Benchmark for hexagonal CrSi2

### Volume
| source | value | notes |
|---|---|---|
| lab | 12.02 Å³/atom | diffraction |
| PBE0 | 11.41 Å³/atom | calculated |
| GGA-PBE | 11.88 Å³/atom | calculated |
| optB88-vdW | 12 Å³/atom | calculated |
| LAK | 11.72 Å³/atom | calculated |
| r²SCAN | 11.58 Å³/atom | calculated |
| PET-OMAD-S (machine-learned potential) | 11.6 Å³/atom | calculated |
| MS1 | 11.66 Å³/atom | calculated |
| SevenNet-l3i5 (machine-learned potential) | 11.89 Å³/atom | calculated |
| DFT-LDA | 11.35 Å³/atom | calculated |
| HSE | 11.44 Å³/atom | calculated |
| rVV10 | 11.98 Å³/atom | calculated |
| MACE-MPA-0 (a learned potential that was trained on PBE), at its own relaxed structure and not DFT's | 11.9 Å³/atom | calculated |
| GGA-PBEsol | 11.59 Å³/atom | calculated |
| PET-MAD-S 1.6 (machine-learned potential) | 11.66 Å³/atom | calculated |

### Direct gap
| source | value | notes |
|---|---|---|
| lab | 0.67 eV | smallest direct gap, optical absorption |
| GW (G0W0@HSE06) | 1.06 eV | calculated |
| PW91 | 0.52 eV | calculated |
| revPBE+D3 | 0.61 eV | calculated |
| DFT-LDA | 0.51 eV | calculated |
| r²SCAN | 0.79 eV | calculated |
| GW (G0W0@PBE) | 0.68 eV | calculated |
| GGA-PBE | 0.53 eV | calculated |
| mBJ | 0.73 eV | calculated |
| PBE0 | 2.33 eV | calculated |
| GGA-PBEsol | 0.53 eV | calculated |
| optB88-vdW | 0.52 eV | calculated |
| HSE | 1.61 eV | calculated |
| r2SCAN-L | 0.64 eV | calculated |
| MS0 | 1.10 eV | calculated |

### C44
| source | value | notes |
|---|---|---|
| lab | 149.1 GPa | single crystal |
| PET-OMAD-S (machine-learned potential) | 129.4 GPa | calculated |
| PW91 | 150.8 GPa | calculated |
| GGA-PBE | 154.8 GPa | calculated |
| r²SCAN | 169 GPa | calculated |
| GGA-PBEsol | 160.2 GPa | calculated |
| MACE-MPA-0 (machine-learned potential) | 144.7 GPa | calculated |